Calculated properties

ZrSn2S3Se3 (space group P3m1), +0.75% uniaxial strain along [11-20] by sX-LDA => atomic volume 23.8 A^3/atom
ZnPdZrHf (space group P4mm, No. 99) by DFT (PBEsol) => wavenumber of the lowest-lying optical phonon at the Brillouin zone centre (negative if imaginary) 93.09 cm^-1
In<sub>2</sub>CaS<sub>3</sub>O (space group Cm, No. 8) by hybrid DFT (HSE06) => calculated lowest direct band-gap energy E<sub>dir</sub> 2.560 eV
NiSr<sub>3</sub>O<sub>4</sub> (space group R-3c, No. 167) by DFT (PBEsol) => bulk modulus B 93 GPa
Al<sub>2</sub>V<sub>6</sub>Nb<sub>3</sub>Ta (space group R3m, No. 160) by DFT (PBEsol) => bulk modulus B 186 GPa
RhYH<sub>6</sub> (space group R-3m, No. 166) by DFT (r2SCAN) => elastic tensor component C<sub>13</sub> 45.02 GPa, elastic tensor component C<sub>33</sub> 135.6 GPa, elastic tensor component C<sub>44</sub> 37.69 GPa, ν<sub>VRH</sub> 0.252, aggregate compressional wave velocity V<sub>P</sub> 5.398 km s⁻¹, polycrystalline transverse sound velocity 3.108 km s⁻¹
ε-Ti<sub>2</sub>N (space group P4<sub>2</sub>/mnm, No. 136), -1.5% uniaxial strain parallel to [110] by DFT (r2SCAN) => wavenumber of the lowest-lying optical phonon at the Brillouin zone centre (negative if imaginary) 78.89 cm^-1
Ga<sub>2</sub>Y<sub>2</sub>Se (space group C2/m, No. 12) by DFT (r2SCAN) => electronic density of states near the Fermi level (within about 0.4 eV) 0.224 states/eV per atom
Al<sub>2</sub>Sc<sub>6</sub>CO (space group Fm-3m, No. 225) by SevenNet-0 (machine-learned potential) => Voigt–Reuss–Hill shear modulus 41.03 GPa, E<sub>VRH</sub> 107.5 GPa, elastic tensor component C<sub>11</sub> 181.5 GPa, elastic tensor component C<sub>12</sub> 50.15 GPa, elastic tensor component C<sub>44</sub> 29.66 GPa, ν<sub>VRH</sub> 0.309
HfAuIn (space group F-43m) by MS0 => ΔE<sub>f</sub> -0.61 eV per atom
CuAu (space group Pm-3m, No. 221) by MACE-MPA-0 (machine-learned potential) (remark: without LO-TO splitting) => ω<sub>max</sub>(Γ) 164 cm^-1
InAl<sub>2</sub>Co<sub>6</sub>Hf<sub>3</sub> (space group Immm, No. 71) by MACE-MPA-0 (machine-learned potential) => ΔE<sub>f</sub> -0.48 eV per atom
Zr<sub>4</sub>CN<sub>2</sub>O (space group P2/m, No. 10), fixed Ti<sub>4</sub>CN<sub>2</sub>O cell by hybrid DFT (HSE06) => calculated VBM–CBM gap 0.00 eV
Cs<sub>2</sub>GeCl<sub>5</sub>I (space group I4mm, No. 107) by DFT (r2SCAN) => ΔE<sub>f</sub> -1.55 eV per atom
VK<sub>3</sub>O<sub>4</sub> (space group I-42m, No. 121), +2% biaxial strain in (001), no Poisson relaxation by DFT (r2SCAN) => static dielectric constant κ 6.9
CaRbCO<sub>3</sub>F (space group P-6m2, No. 187) by r2SCAN+D3(BJ) => atomic volume 14.8 A^3/atom; vs lab value: CaRbCO3F (P-62m): volume 15.51 Å³/atom (293 K, diffraction)